Computed values

Calculations on FePtNi (P3m1, No. 156) ((0001) biaxial strain, ε = +2%) with r²SCAN yield a magnetization M of 1.34 μ_B/atom.

With r²SCAN, we obtain for Li2Ni2SeO6 (C2/m, No. 12) a magnetization M of 0.00 μ_B/atom.

With GGA-PBEsol, we obtain for NiIn2S4 thiospinel (uniaxial strain ∥ [111]: -2.25%) a magnetization M of 0.17 μ_B/atom.

With GGA-PBE, we obtain for GaCrO3 (R3c, No. 161) (keeping the InCrO3 lattice) a magnetization M of 0.60 μ_B/atom.

Experimentally, BiFeO3 (perovskite) has a saturation moment per atom of 0.01 μB (in a saturating field, 5 K, weak ferromagnetism of canted antiferromagnet, epitaxial film, SQUID magnetometry). With LDA, we obtain for T-phase BiFeO3 (3 GPa) a magnetization M of 0.00 μ_B/atom.

With GGA-PBEsol, we obtain for Fe2CoPd (P4/mmm, No. 123) ((001) in-plane biaxial strain of -4.5%, no out-of-plane cell relaxation) a magnetization M of 1.82 μ_B/atom.

Calculations on MoMn2BiO8 (C2/m, No. 12) with r²SCAN yield a magnetization M of 0.58 μ_B/atom.

Experiment gives Fe0.5Ni0.5 (alloy, Fm-3m) a saturation moment per atom of 1.69 μB (experimental value quoted from Swartzendruber et al.). With GGA-PBE, we obtain for NiFe (R-3m, No. 166) a magnetization M of 1.54 μ_B/atom.

Calculations on IrCo6 (Cmcm, No. 63) with GGA-PBE yield a magnetization M of 1.48 μ_B/atom.

Calculations on Pt2MnGa (Fm-3m, No. 225) with GGA-PBE yield a magnetization M of 1.04 μ_B/atom.

Calculations on FeCoMn2 (F-43m, No. 216) ((111) biaxial strain, ε = +1%) with GGA-PBE yield a magnetization M of 1.71 μ_B/atom.

With WC, we obtain for Fe3Au (Pm-3m, No. 221) a magnetization M of 1.88 μ_B/atom.

With GGA-PBEsol, we obtain for AlNb2Mo3Co7 (R3m, No. 160) a magnetization M of 0.03 μ_B/atom.

Calculations on Mn2SSe (R-3m) (spins ferromagnetic) with HSEsol yield a magnetization M of 2.50 μ_B/atom.

With GGA-PBE, we obtain for LiMnPO4 (I-4, No. 82) (keeping the LiCoPO4 lattice) a magnetization M of 0.71 μ_B/atom.

Calculations on CsCrBr3 (C2/m, No. 12) with r²SCAN yield a magnetization M of 0.80 μ_B/atom.

With GGA-PBE, we obtain for Bi2RuAlO6 (Pmm2, No. 25) a magnetization M of 0.11 μ_B/atom.

As measured, unstrained Co2FeAl (L2_1, Fm-3m) has a saturation moment per atom of 1.32 μB (4 K). Calculations on Co2FeAl (Fm-3m, No. 225) (uniaxial strain ∥ [001]: +0.5%) with PBE+rVV10L yield a magnetization M of 1.25 μ_B/atom.

Experimentally, GaFeO3 (orthorhombic Pc2_1n, Pna21) has a saturation moment per atom of 0.09 μB (ceramic, 5 K, vibrating sample magnetometry). With PBE+U, we obtain for GaFeO3 (Pm-3m, No. 221) a magnetization M of 0.78 μ_B/atom.

Calculations on CaNi4S8 (R-3m, No. 166) with r²SCAN (remark: not the ground state) yield a magnetization M of 0.15 μ_B/atom.

With rev-vdW-DF2, we obtain for Re2S4Cl5 (P1, No. 1) a magnetization M of 0.09 μ_B/atom.

Calculations on MoBiF (P-6m2, No. 187) (keeping the MoSbF lattice) with r²SCAN yield a magnetization M of 0.36 μ_B/atom.

Calculations on MnBr2 (C2/m, No. 12) (1 GPa) with vdW-DF-C09 yield a magnetization M of 0.00 μ_B/atom.

Calculations on MnSb2Se4 (C2/m) (spins ferromagnetic) with HSE03 yield a magnetization M of 0.71 μ_B/atom.